crystal; symmetry; case; theory; remark; static dielectric constant; expt.
Au2AsPO8; C2; -; DFT-r2SCAN; -; 5.9; -
zinc telluride (ZnTe); F4̄3m; -; r2SCAN+D3(BJ)-ATM; -; 10.3; static permittivity = 9.7 (cubic, 298 K)
Ca₄Se₂BrCl₃; Cm; -; DFT-r2SCAN; -; 6.6; -
NaLi3TiS4; P-43m; -; DFT-PBEsol; -; 6.2; -
SrV2O6; C2/m; +2.4% biaxial strain in the (010) plane; DFT-PBEsol; -; 20.1; -
CdSnF₆; P312; -; DFT-PBEsol; -; 6.2; -
InGaAl4P6; P3m1; -1% biaxial strain in the (0001) plane; DFT-r2SCAN; -; 10.2; -
Ga₂In₂AlN₅; R3̄m; -; DFT-PBEsol; -; 47.4; -
red zinc diphosphide; -; +3% shear strain between [001] and [100]; DFT-PBEsol; -; 11.1; unstrained ZnP2 (P21/c): static permittivity = 10.1 (along b)
LaBiAl2O6; R3; +1% biaxial strain in the (0001) plane; DFT-PBEsol; -; 50.3; -
GaAl₂BN₄; I4̄2m; at 3 GPa; DFT-PBEsol; -; 9.4; -
RbSrIrH₆; F4̄3m; -; DFT-PBEsol; -; 9.2; -
Sr₂Ca₄TeSe₂S₃; C2; -; DFT-PBEsol; -; 13.2; -
Gd2S3-type scandium(III) oxide; -; -; DFT-r2SCAN; -; 30.4; Sc2O3 (phase not stated): static permittivity = 14 (single crystal, 298 K, 50 Hz to 50 kHz)
RbMgH₂F; P4/mmm; +2.25% uniaxial strain along [110]; SOGGA11; -; 20.9; -
LuAlSi2O7; C2; -; r2SCAN+D3(BJ)-ATM; -; 10.2; -
Ti2Pd2GeSi; R3m; +1.2% biaxial strain in the (0001) plane; DFT-PBEsol; doubtful; 26.4; -
CaCdO₂; Pnma; -; DFT-r2SCAN; -; 18.2; -
double perovskite Ba₂ScTaO₆; Fm3̄m; -; DFT (LDA); -; 38.5; -
Be4Si3CN8; C2; -3.6% uniaxial strain along [001]; DFT-PBEsol; -; 8.7; -
MgCd₅S₆; Cm; -3.6% biaxial strain in the (010) plane, other dimensions held; DFT-r2SCAN; -; 7.8; -
Al2SnTe; I-42d; -; DFT-PBEsol; doubtful; 15.8; -
AgAl2AsSe2; I-4m2; -; DFT-r2SCAN; -; 8.9; -
KNaLiAlH₆; F4̄3m; -; DFT-r2SCAN; -; 11.9; -
Bi2InSe4Cl; C2/m; -; DFT-PBEsol; doubtful; 53.3; -
Mg₄ZnS₄Se; R3m; -; DFT-PBEsol; -; 7.3; -
wurtzite gallium monophosphide; P6₃mc; -0.75% biaxial strain in the (10-10) plane; r2SCAN+D3(BJ)-ATM; -; 10.9; unstrained GaP (zinc blende, F-43m): static permittivity = 11.11 (300 K)
CsRbLiInH₆; P3m1; +0.8% biaxial strain in the (0001) plane; DFT-PBEsol; -; 11.0; -
Li₄ZnAs₂; R3̄m; -; DFT-PBEsol; -; 9.9; -
NaLi₂Zr₃Rh₃Sn₃; Imm2; -; DFT-PBEsol; -; 29.1; -
CdZnSSe; Pmn2₁; -; DFT-PBEsol; doubtful; 9.9; -
SnTiSi₂O₇; C2; -; DFT-PBEsol; -; 36.9; -